Simulation summary

## orthorhombic MgCd3Zr4Bi4 (#38)
r2SCAN-L results
atomic volume: 25 Å^3/atom

## AlCo (Pnma)
BEEF-vdW results
atomic volume: 12 Å^3/atom

## triclinic Cu2HgPbS3Se (#1), P1 ordering, 50% unlike pairs
GGA-PBEsol results
atomic volume: 22 Å^3/atom

## tetragonal HfNiGeSi (#129)
MACE-MPA-0 (machine-learned potential) results
atomic volume: 16 Å^3/atom

## triclinic C17H22O5S (#1), pressurized to 6 GPa
rVV10 results
atomic volume: 7 Å^3/atom
experimental value: C17H22O5S (P1) at ambient pressure: volume 9.11 Å³/atom (100 K, diffraction)

## Sc3Hf2N4 (R-3m), -1% uniaxial strain along [0001]
PET-OMat-S (machine-learned potential) results
atomic volume: 13 Å^3/atom

## Cd3Hg2STe4 (R3m)
vdW-DF-C09 results
atomic volume: 33 Å^3/atom

## tetragonal Nb5WCo4 (#123), -0.75% [001] uniaxial strain
PET-OMat-S (machine-learned potential) results
remark: doubtful: it relaxed to a cell whose proportions differ from the given one's by over 8%
atomic volume: 15 Å^3/atom

## Sc3Co2Zn (P4/mmm)
HSE06 hybrid DFT results
atomic volume: 17 Å^3/atom

## trigonal Ca2Al2S5 (#164)
PBEsol+D3(BJ) results
atomic volume: 21 Å^3/atom

## monoclinic NiCu6 (#12)
GFN1-xTB (tight binding) results
atomic volume: 14 Å^3/atom

## monoclinic NiPd7B4 (#8), -0.8% [001] uniaxial strain
PET-MAD-S 1.6 (machine-learned potential) results
atomic volume: 12 Å^3/atom

## triclinic C7H9NO2S (#1), -0.75% (100) biaxial strain
r2SCAN+D3(BJ) results
atomic volume: 9 Å^3/atom
experimental value: unstrained C7H9NO2S (P1): volume 10.14 Å³/atom (295 K, diffraction)

## Ca2Ag2STeF2 (P4mm)
r2SCAN+rVV10 results
atomic volume: 19 Å^3/atom

## triclinic C12H8N2Te4 (#2)
r2SCAN+D3(BJ) results
atomic volume: 13 Å^3/atom

## tetragonal BaLa2Nb2O9 (#139)
GGA-PBEsol results
atomic volume: 14 Å^3/atom

## orthorhombic LaRuMnSi2 (#22)
GGA-PBEsol results
atomic volume: 17 Å^3/atom

## monoclinic Y4ZnPdAu2Al8 (#8), -1.5% [001] uniaxial strain
r2SCAN meta-GGA results
atomic volume: 19 Å^3/atom

## hexagonal V2CO (#194)
HISS results
atomic volume: 9 Å^3/atom

## tetragonal MoSiC2 (#115), pressurized to 2.5 GPa
TPSS results
atomic volume: 12 Å^3/atom

## Ag2CuAl4 (R3m), -2% biaxial strain in the (0001) plane
HSE06 hybrid DFT results
atomic volume: 15 Å^3/atom

## tetragonal SrCu2O4 (#88)
r2SCAN meta-GGA results
atomic volume: 12 Å^3/atom

## cubic Co7Sn (#225)
LAK results
remark: doubtful
atomic volume: 13 Å^3/atom

## tetragonal Mn5Fe2Co3 (#123), -1% (100) biaxial strain
MEAM (force field) results
atomic volume: 12 Å^3/atom

## Ba4TiRuO8 (Cmmm)
MACE-MPA-0 (machine-learned potential) results
atomic volume: 16 Å^3/atom

## LaYNi4Ga2 (P-6m2), +3.6% biaxial strain in the (0001) plane
r2SCAN meta-GGA results
atomic volume: 18 Å^3/atom

## tetragonal FeCoPd6 (#123), pressurized to 5 GPa
GGA-PBEsol results
atomic volume: 14 Å^3/atom

## trigonal Co2Al2Si (#164)
MACE-MPA-0 (machine-learned potential) results
atomic volume: 13 Å^3/atom

## rutile SnO2
r2SCAN meta-GGA results
atomic volume: 12 Å^3/atom
experimental value: volume 11.91 Å³/atom (diffraction)

## tetragonal ZrHg2Sb (#119), -0.8% (001) biaxial strain
GGA-PBEsol results
atomic volume: 21 Å^3/atom

## K2SrZn2Se3S (P1), P1 order with 44% unlike pairs
SevenNet-0 (machine-learned potential) results
atomic volume: 29 Å^3/atom

## RuZrNbN2 (R3m)
GGA-PBEsol results
atomic volume: 12 Å^3/atom